Compound & Space group & Case & Theory & Remark & Theoretical bandgap energy [eV] & measured \\
\hline
CuLuF$_2$Cl$_2$ & P4mm & - & vdW-DF-cx & - & 1.0 & - \\
Al$_3$PSb$_2$ & Imm2 & - & GW (G0W0@PBE) & - & 1.5 & - \\
Al$_3$GaP$_3$As & Pmm2 & - & r²SCAN & - & 1.8 & - \\
Mo$_4$S$_7$Se & Cm & +1.5% uniaxial deformation along [010], cell otherwise fixed & r2SCAN+D3(BJ) & - & 0.8 & - \\
HfSSe & P3m1 & - & PBE0@PBE & - & 2.0 & - \\
L12 InMg$_3$ & Pm$\bar{3}$m & - & AM05 & - & 0.0 & band gap = 0 eV (AuCu3 type, a metal, no gap) \\
SbAlSe$_2$Te & R3m & - & LDA & - & 0.2 & - \\
Ti-Mo-Co compound TiMoCo & Ima2 & (100) in-plane biaxial strain of +2.4% & r2SCAN+rVV10 & - & 0.0 & - \\
WMo2S4TeSe & - & sheet, -3% biaxial strain in its plane & GFN1-xTB (tight binding) & - & 1.4 & - \\
W$_5$GeSi$_2$ & Ima2 & biaxially strained by +2.4% in the (100) plane, cell otherwise fixed & GGA-PBEsol & - & 0.0 & - \\
LaNi$_2$P$_2$ (lanthanum nickel phosphide) & I4/mmm & +2.4% [110]/[001] shear strain & GGA-PBE & - & 0.0 & unstrained LaNi2P2 (I4/mmm): band gap = 0 eV (metallic, no gap) \\
orthorhombic barium iodide & - & - & GLLB-SC & - & 5.7 & - \\
InAlAsSb & Pmm2 & +2.4% biaxial strain in the (001) plane, other dimensions held & SCAN & doubtful: so small a gap may close between the k-points & 0.1 & - \\
FePdAs2Se2 & P21 & at 7.5 GPa & RPBE & - & 0.4 & - \\
Hf$_3$TiO$_8$ (hafnium titanium oxide) & Cmmm & - & HSE06 & - & 3.2 & - \\
ThInTe (thorium indium telluride) & P4/nmm & in the ThBiTe lattice & GGA-PBEsol & - & 0.0 & - \\